Simulation summary

HSE06 run on Hg2Cd4S3Se3 in P3m1 finished: average volume per atom = 27 A^3/atom
PBEsol run on rock-salt ZnTe in Fm-3m finished: average volume per atom = 22 A^3/atom [experimental value: ZnTe (F-43m): volume 28.22 Å³/atom (diffraction)]
HSE06 run on YAu₂Al₂ in I4/mmm finished: average volume per atom = 20 A^3/atom
PBEsol run on BaPbTa₂O₆ in P4/mmm, +1% biaxial strain in the (001) plane finished: average volume per atom = 14 A^3/atom
r2SCAN run on Ni₄BSi in P4/mmm finished: average volume per atom = 11 A^3/atom
Stillinger-Weber (force field) run on Zn3Hg2Se5 in R3m finished: average volume per atom = 25 A^3/atom
AM05+U run on Pb₄ZnS₂Se₃ in R-3m finished: average volume per atom = 25 A^3/atom
SevenNet-l3i5 (machine-learned potential) run on Ta₅VRhSb in Pmm2 finished: average volume per atom = 18 A^3/atom
r2SCAN run on Ru6Al5Sn in Cmmm finished: average volume per atom = 14 A^3/atom
MACE-MPA-0 (machine-learned potential) run on CoTiF₆ in Fm-3m finished: average volume per atom = 15 A^3/atom
PBEsol run on SrAg₄Sb₄ in I4/m finished: average volume per atom = 27 A^3/atom
MACE-MPA-0 (machine-learned potential) run on NbCo₄Mo in C2/m finished: average volume per atom = 13 A^3/atom
PBEsol run on TaMo₁₅ in Pm-3m, +1.5% biaxial strain in the (001) plane finished: average volume per atom = 16 A^3/atom
rVV10 run on C₆H₆O₇ in P2₁2₁2₁, at 0.5 GPa finished: average volume per atom = 9 A^3/atom [experimental value: C6H6O7 (P212121) at ambient pressure: volume 9.64 Å³/atom (292 K, diffraction)]
PBEsol run on ZrTi₅AlP₂ in Amm2 finished: average volume per atom = 16 A^3/atom
BEEF-vdW run on CrRu₃ in Pm-3m, +2.4% uniaxial strain along [001] finished: average volume per atom = 14 A^3/atom
r2SCAN+D3(BJ) run on Ta₃ReS₈ in P-6m2 finished: average volume per atom = 19 A^3/atom
PBEsol run on Mn₂C in I4/mcm finished: average volume per atom = 8 A^3/atom
r2SCAN run on BaAgSb in P-6m2 finished: average volume per atom = 32 A^3/atom [experimental value: BaAgSb (P63/mmc): volume 30.99 Å³/atom (diffraction)]
r2SCAN run on BaLaNaS3 in Cmcm finished: average volume per atom = 27 A^3/atom
rVV10 run on carbon dioxide in Pbcn, at 2 GPa finished: average volume per atom = 12 A^3/atom [experimental value: CO2 (Pa-3) at ambient pressure: volume 14.82 Å³/atom (150 K, diffraction)]
MS-B86bl run on In₃Al₂B₃P₈ in P222, +1% biaxial strain in the (010) plane finished: average volume per atom = 19 A^3/atom
PBEsol run on Hg₆S₅Se in P31m finished: average volume per atom = 26 A^3/atom
PBEsol run on zinc zirconate in R3c finished: average volume per atom = 12 A^3/atom
PET-OMat-S (machine-learned potential) run on Co₅CuGa₄ in P4/mmm finished: average volume per atom = 12 A^3/atom
PET-OMat-S (machine-learned potential) run on Sn₈Ge₇Si in P3m1, +1% biaxial strain in the (11-20) plane finished: average volume per atom = 30 A^3/atom
PBEsol run on orthorhombic MnCoSi in Pnma, +3% biaxial strain in the (001) plane finished: average volume per atom = 12 A^3/atom [experimental value: unstrained MnCoSi (Pnma): volume 12.34 Å³/atom (diffraction)]
PBEsol run on Mo₄Co₂NiRu in Pmm2 finished: average volume per atom = 13 A^3/atom
HSE06+D3 run on germanium tetrabromide in I-42m, at 1.5 GPa finished: average volume per atom = 32 A^3/atom [experimental value: GeBr4 (P21/c) at ambient pressure: volume 34.68 Å³/atom (93 K, diffraction)]
rVV10 run on TaSe5 in Cmcm, -0.5% biaxial strain in the (100) plane finished: average volume per atom = 26 A^3/atom
HSE06+D3 run on montroydite (HgO) in Pnma finished: average volume per atom = 17 A^3/atom [experimental value: volume 16.07 Å³/atom (diffraction)]
EAM (force field) run on Cu4Al in P213, -1% biaxial strain in the (110) plane finished: average volume per atom = 13 A^3/atom